Crystal  Space group  System  Method  Remark  Result  experiment
monoclinic CdHg4ZnSe6  Cm  -  PBEsol  without LO-TO splitting  highest Γ-point phonon frequency 198 cm-1  -
trigonal AlBP2  P-3m1  at 0.5 GPa  r2SCAN+D4  -  DOS within ~0.2 eV of E_F 0.284 states/eV per atom  -
cubic sulphur  Pm-3m  -  PBEsol  -  ρ 3.253 g/cc; average distance from each atom to its closest neighbor 2.539 Å; unit-cell parameter a 2.539 Å; mean distance between the sulfur site and the 6 closest atoms 2.539 Å  S (orthorhombic, Fddd): density = 2.09 g/cm³ (293 K)
tetragonal Ca3Cu2O4Cl2  I4/mmm  +2.4% uniaxial strain along [001]  LDA  -  DOS within ~0.4 eV of E_F 0.140 states/eV per atom  -
tetragonal Y2PCl3  P4/mmm  -1.5% biaxial strain in the (100) plane  PBE  -  volume 26.5 Å³/atom  -
monoclinic TaNbMo4P6  Cm  -4.5% biaxial strain in the (100) plane  PBEsol  -  E(ε) − E(0) 80.96 meV/atom; average in-plane normal stress (+ tensile, − compressive) -19.51 GPa  -
wurtzite lithium bromide  -  -  CHGNet 0.3.0 (machine-learned potential)  without LO-TO splitting  highest Γ-point phonon frequency 273 cm-1  LiBr (Fm-3m): highest zone-centre phonon = 171 cm⁻¹ (film, 295 K, far-infrared transmission minimum)
Mn2GaAlSn2  P4mm  spins alternating (110) planes  LAK  -  net spin moment 0.00 Bohr magnetons per atom  -
tetragonal Co2GePd2Si5  P4mm  -  MACE-MPA-0 (machine-learned potential)  doubtful: it relaxed to a cell whose proportions differ from the given one's by over 8%; without LO-TO splitting  highest Γ-point phonon frequency 326 cm-1  -
cubic sodium lanthanum titanate  Fm-3m  at 6 GPa  PBEsol  -  volume 11.2 Å³/atom  -
monoclinic Ti5Mo2C3N4  Cm  +3% biaxial strain in the (001) plane  PBEsol  doubtful  E(ε) − E(0) 28.78 meV/atom  -
trigonal magnesium phosphide  P-3m1  +1% biaxial strain in the (0001) plane, other dimensions held  PBE0@PBE  -  computed smallest direct gap 3.046 eV  unstrained Mg3P2 (Ia-3): band gap = 1.6 eV (approximate value)
trigonal VPt2Se6  P-3m1  on the lattice of VSn2Se6  rev-vdW-DF2  -  average distance from each atom to its closest neighbor 2.547 Å; mean distance between the platinum site and the 6 closest atoms 2.535 Å  -
monoclinic Al2Ga2P3As  Pm  -  PET-OMAD-S (machine-learned potential)  -  volume 20.9 Å³/atom  -
trigonal ordered Ga0.75Al0.25N  P3m1  +3% biaxial strain in the (0001) plane  r²SCAN  -  computed smallest direct gap 2.442 eV  Ga0.75Al0.25N (alloy, P63mc): band gap = 3.95 eV (film, 106 nm, 300 K, spectroscopic ellipsometry)
rhombohedral In2AlGaO6  R3  -3% biaxial strain in the (0001) plane  PBE  -  strain perpendicular to the (0001) plane 2.367 %  -